- ScAlN2 (P3m1), at 10 GPa: r2SCAN cell volume per atom 11 Å3/atom
- InAl2PAs2 (Immm): r2SCAN+SOC cell volume per atom 19 Å3/atom
- NbZr<sub>3</sub>N<sub>4</sub> (Pmmm): SOGGA11 cell volume per atom 11 Å3/atom
- Ni<sub>4</sub>Mg<sub>2</sub>In<sub>5</sub>Sn (P-42m): HSE06 cell volume per atom 19 Å3/atom
- Ti<sub>3</sub>TaNb<sub>2</sub>W<sub>3</sub>Al<sub>3</sub> (Imm2), biaxially strained by -1% in the (001) plane: r2SCAN cell volume per atom 16 Å3/atom
- TlSe-type InGaTe<sub>2</sub> (I4/mcm), biaxially strained by +1% in the (110) plane: PET-MAD-S 1.6 (machine-learned potential) cell volume per atom 31 Å3/atom
- ZnCN2 (R-3m): LDA cell volume per atom 10 Å3/atom [experiment: ZnCN2 (I-42d): volume 13.16 Å³/atom (293 K, diffraction)]
- GeSiC<sub>2</sub> (R3m), pressurized to 15 GPa: r2SCAN+rVV10 cell volume per atom 11 Å3/atom